Simulation summary

With LDA, we obtain for Co4P6N12S (I-43m) (remark: not the ground state) a total magnetic moment per atom of 0.52 μB/atom.
Calculations on Sn2MnTe2F2 (P-4m2) with HSE yield a total magnetic moment per atom of 0.00 μB/atom.
With HSE, we obtain for Ru₂Ir₄CoCu (C222) a total magnetic moment per atom of 0.61 μB/atom.
Calculations on Ta₂MoPd₉ (P4/mmm) ((001) biaxial strain, ε = +1.2%) with GGA-PBEsol (remark: doubtful) yield a total magnetic moment per atom of 0.32 μB/atom.
Calculations on VMoF6 (R-3) with r²SCAN yield a total magnetic moment per atom of 0.62 μB/atom.
With mBEEF, we obtain for Fe₅Hg (Cmmm) a total magnetic moment per atom of 2.24 μB/atom.
With GGA-PBEsol, we obtain for Sc₆IrCo₅ (Cmmm) ([001] axis strained by +4.5%, remaining dimensions unchanged) a total magnetic moment per atom of 0.06 μB/atom.
Calculations on Mo3InO9 (P6mm) with r2SCAN-L yield a total magnetic moment per atom of 0.08 μB/atom.
Calculations on CoAu₅ (P4/mmm) ((001) biaxial strain, ε = +1.5%) with LDA yield a total magnetic moment per atom of 0.28 μB/atom.
Calculations on CuAu-type NiPt (under +1.5% shear between [001] and [100]) with r2SCAN+rVV10 yield a total magnetic moment per atom of 0.63 μB/atom. In the lab, unstrained NiPt (disordered, Fm-3m) shows a saturation moment per atom of 0.25 μB (disordered, vibrating sample magnetometer).
Calculations on Cu₂ZnVS₄ (I4̄2m) with HSE yield a total magnetic moment per atom of 0.12 μB/atom.
Calculations on FeVAs₂O₈F₂ (P1̄) with GAM yield a total magnetic moment per atom of 0.36 μB/atom.
With mBEEF, we obtain for RuTi₂O₆ (P312) a total magnetic moment per atom of 0.22 μB/atom.
With LDA, we obtain for FePt₄PdSb (P4/mmm) a total magnetic moment per atom of 0.00 μB/atom.
With GGA-PBEsol, we obtain for β-manganese monoboride (uniaxial strain ε = +1.5% along [010]) a total magnetic moment per atom of 0.88 μB/atom. Experimentally, unstrained MnB (Pnma) has a saturation moment per atom of 0.9182 μB (powder, magnetometry).
With HSEsol, we obtain for MnPt5Ga4 (P4/mmm) a total magnetic moment per atom of 0.46 μB/atom.